DFT results

Task: estimate the DFT (PBEsol) result for RhMn (Pm-3m).
Answer: magnetization M 2.02 Bohr magnetons per atom

Q: What does DFT (PBEsol) give for cubic manganese aluminum (Pm-3m) (+1.6% biaxial strain in the (110) plane)?
A: The magnetization M is 0.93 Bohr magnetons per atom.

Q: What does DFT (r2SCAN) give for tetragonal Ca2EuZn2Ga (I4/mmm)?
A: The magnetization M is 1.18 Bohr magnetons per atom.

Task: estimate the DD-r2SCANH result for InSnCrF6 (P3).
Answer: magnetization M 0.33 Bohr magnetons per atom

Task: estimate the DFT (PBEsol) result for Mn2CoGe (F-43m) (+3% shear strain between [110] and [001]) (remark: doubtful).
Answer: magnetization M 0.75 Bohr magnetons per atom
In the lab, unstrained Mn2CoGe (F-43m) shows a saturation moment per atom of 0.7475 μB (polycrystal, 5 K, SQUID).

Q: What does rev-vdW-DF2+U give for monoclinic gadolinium tantalate (P2/c) (-2% biaxial strain in the (001) plane)?
A: The magnetization M is 1.17 Bohr magnetons per atom.
Measurements on unstrained GdTaO4 (C2/c) find a saturation moment per atom of 1.147 μB (powder, saturating magnetisation at 2 K and 9 T).

Q: What does DFT (PBEsol) give for tetragonal CoPt2Ni2 (I4mm)?
A: The magnetization M is 0.76 Bohr magnetons per atom.

Task: estimate the MS-PBEl result for orthorhombic Cu2CdVS2Se2 (Fmm2).
Answer: magnetization M 0.12 Bohr magnetons per atom